Computed values

At the PBEsol level, ZnS (space group P63mc) shows a V/N of 19.2 Å3/atom. As measured, ZnS (8-layer polytype, P63mc) has a volume of 19.71 Å³/atom (diffraction).

At the PBEsol level, As₂BIn₅Sb₄ (space group P3m1) shows a V/N of 30.1 Å3/atom.

At the PBEsol+D3(BJ) level, SbN2Se2 (space group C2/m) shows a V/N of 23.6 Å3/atom.

At the SG4 level, Ag₂GeHgSe₂Te₂ (space group Fmm2) (+1.5% [100] uniaxial strain) shows a V/N of 28.6 Å3/atom.

At the r2SCAN level, GeHgMg₂ (space group Fm3̄m) shows a V/N of 19.8 Å3/atom.

At the r²SCAN+D3(BJ) level, Hf₃Te₂ (space group I4/mmm) (+4.5% [100] uniaxial strain) shows a V/N of 25.1 Å3/atom.

At the r2SCAN level, GeTi₂ (space group I4/mcm) shows a V/N of 16.1 Å3/atom.

According to r2SCAN, Cd₃SSe₂ (space group I4̄m2) has a V/N of 27.6 Å3/atom.

According to LDA, CaLi₂Si (space group F4̄3m) has a V/N of 18.4 Å3/atom.

According to PBEsol, Hf2GaAl (space group Fm-3m) has a V/N of 18.2 Å3/atom.

At the LDA level, Y2Au2In (space group Cmmm) shows a V/N of 22.0 Å3/atom.

According to BLYP, C₃NbTa₂ (space group P4/nmm) has a V/N of 11.6 Å3/atom.

According to AM05, InAl3Sb4 (space group Cm) has a V/N of 31.0 Å3/atom.

According to HISS+SOC, ε-NTa (space group P6̄2m) (ε_biax = +1.6% in the (0001) plane) has a V/N of 11.4 Å3/atom. Experiment gives unstrained NTa (P-62m) a volume of 11.34 Å³/atom (diffraction).

At the r2SCAN level, NbNi (space group P4/nmm) shows a V/N of 14.4 Å3/atom.

At the PBEsol level, Al₂GaIr₃Rh₃Sc₃ (space group Imm2) shows a V/N of 14.7 Å3/atom.